LaIr$_{2}$Al$_{2}$, (100) film, ≈8-Å-thick layer with the outermost Al substituted by In, indices in the ordered crystal's lattice basis by HSE -> calculated band gap E$_{g}$ 0.00 eV
scheelite yttrium orthoniobate, (001) slab, 8.2 Å thin film by LDA -> calculated band gap E$_{g}$ 3.78 eV; vs measured: bulk YNbO4 (monoclinic fergusonite, C2/c): band gap = 4.55 eV (powder, UV-vis diffuse reflectance)
V$_{3}$W$_{2}$Mo$_{3}$ in Immm, (010) slab, 10.9 Å thin film by HSE -> calculated band gap E$_{g}$ 0.00 eV
BaAuGa2 in R-3m, (11-20) surface, 8.8 Å film by r²SCAN -> calculated band gap E$_{g}$ 0.00 eV
Pb$_{2}$CdSnTe$_{4}$ in R3m, (11$\bar{2}$0) slab, 6.7 Å thin film by HSE -> calculated band gap E$_{g}$ 0.72 eV
Ni$_{2}$HfGe$_{2}$ in I4/mmm, (100) slab, 7.6 Å thin film by HSE -> calculated band gap E$_{g}$ 0.00 eV
Al$_{2}$SiS in I$\bar{4}$2d, (110) slab, 15.7 Å thin film by HSE -> calculated band gap E$_{g}$ 1.21 eV
CdHgS2 in P-4m2, (100) surface, 10.4 Å film by HISS -> calculated band gap E$_{g}$ 2.18 eV